First-principles data

compound	symmetry	case	method	remark	result	observed
famatinite Cu3S4Sb	-	Ti atom occupying a Sb lattice site, 1 in every 4 substituted	HSE	-	D(E) averaged from about 0.4 eV below to about 0.4 eV above E_F 0.336 states/eV per atom	-
Mn4Ir7Ge6	Im-3m	-	r2SCAN+rVV10	not the ground state	D(E) averaged from about 0.4 eV below to about 0.4 eV above E_F 0.418 states/eV per atom; electron spin polarization in an energy window around E_F 24.47 %; largest single-site spin moment (m_max) 4.259 Bohr magnetons	ordered moment = 4.11 μB (for Mn, 10 K, neutron powder diffraction)
AgAl3Co	#156	Sn atom occupying an Al lattice site (8-fold site), 1 in every 18 substituted	GAM	-	D(E) averaged from about 0.4 eV below to about 0.4 eV above E_F 0.332 states/eV per atom	-
Al2Pt3Sc	#194	neutral Pt antisite on the Sc site, periodic cell with 48 atoms	HSE	-	D(E) averaged from about 0.4 eV below to about 0.4 eV above E_F 0.228 states/eV per atom	-
Al3CoSc3Sn2	#157	neutral C interstitial defect, periodic cell with 27 atoms	HSE	-	D(E) averaged from about 0.4 eV below to about 0.4 eV above E_F 0.307 states/eV per atom	-
Cu3La2Pd	#69	-	BEEF-vdW	-	D(E) averaged from about 0.4 eV below to about 0.4 eV above E_F 0.651 states/eV per atom	-
Al3Hf12Zr	#123	neutral Zr antisite on the Al site (site 2 of 2), periodic cell with 32 atoms	GGA-PBEsol	-	D(E) averaged from about 0.4 eV below to about 0.4 eV above E_F 1.051 states/eV per atom	-
ordered Sn0.25Si0.75	#156	neutral Si vacancy defect (site 4 of 9), periodic cell with 36 atoms	HSE	-	D(E) averaged from about 0.4 eV below to about 0.4 eV above E_F 0.179 states/eV per atom	-
TiRh2	Pnma	-	r2SCAN-L	-	D(E) averaged from about 0.4 eV below to about 0.4 eV above E_F 0.602 states/eV per atom	-
Al4MoRu5	#123	Cd atom occupying an Al lattice site (8-fold site), 1 in every 16 substituted	GGA-PBEsol	-	D(E) averaged from about 0.4 eV below to about 0.4 eV above E_F 0.737 states/eV per atom	-
Pt5Sn	#65	-	r2SCAN+SOC	-	D(E) averaged from about 0.4 eV below to about 0.4 eV above E_F 0.723 states/eV per atom	-
C3Ta5Ti	#146	neutral Ta vacancy defect (site 2 of 3), periodic cell with 36 atoms	GGA-PBEsol	-	D(E) averaged from about 0.4 eV below to about 0.4 eV above E_F 0.541 states/eV per atom	-
Au2PdZn3Zr3	#189	-	HSE	-	D(E) averaged from about 0.4 eV below to about 0.4 eV above E_F 0.514 states/eV per atom	-
Ag2Mg6Sr	#123	K atom occupying a Sr lattice site, 1 in every 4 substituted	sX-LDA	-	D(E) averaged from about 0.4 eV below to about 0.4 eV above E_F 0.369 states/eV per atom	-
Ti2Ta2Co	I4/mmm	neutral Ti-on-Ta antisite, 25-atom cell	GGA-PBEsol	-	D(E) averaged from about 0.4 eV below to about 0.4 eV above E_F 1.182 states/eV per atom; electron spin polarization in an energy window around E_F -1.38 %; largest single-site spin moment (m_max) 0.379 Bohr magnetons	-
Pd8SnAs2	P-1	-	vdW-DF2	-	D(E) averaged from about 0.4 eV below to about 0.4 eV above E_F 0.401 states/eV per atom	-
Al9Mo3Ti4	#123	-	rSCAN	-	D(E) averaged from about 0.4 eV below to about 0.4 eV above E_F 0.600 states/eV per atom	-
AgC2Nb4Sn	#187	neutral Ag antisite on the Sn site, periodic cell with 32 atoms	HSE12s	-	D(E) averaged from about 0.4 eV below to about 0.4 eV above E_F 0.419 states/eV per atom	-
Au6Sr2Zn3	#167	neutral Zn vacancy defect, periodic cell with 44 atoms	GGA-PBEsol	-	D(E) averaged from about 0.4 eV below to about 0.4 eV above E_F 0.347 states/eV per atom	-
B2Ti3	#127	vanadium atom occupying a Ti lattice site (12-fold site), 1 in every 18 substituted	GGA-PBEsol	-	D(E) averaged from about 0.4 eV below to about 0.4 eV above E_F 0.927 states/eV per atom	-
iron disilicide	#123	-	HSEsol	-	D(E) averaged from about 0.4 eV below to about 0.4 eV above E_F 0.268 states/eV per atom	-
In4PdSr	#11	-	r²SCAN	-	D(E) averaged from about 0.4 eV below to about 0.4 eV above E_F 0.375 states/eV per atom	-
Ge3Ir2Ti3	#189	neutral Ge vacancy defect, periodic cell with 24 atoms	HSE	doubtful: the average over energy may be far from the value at the Fermi level itself, and can even change the other way	D(E) averaged from about 0.4 eV below to about 0.4 eV above E_F 0.486 states/eV per atom	-
Bi2Na	#227	-	PBEsol+D3(BJ)	doubtful	D(E) averaged from about 0.4 eV below to about 0.4 eV above E_F 0.567 states/eV per atom	-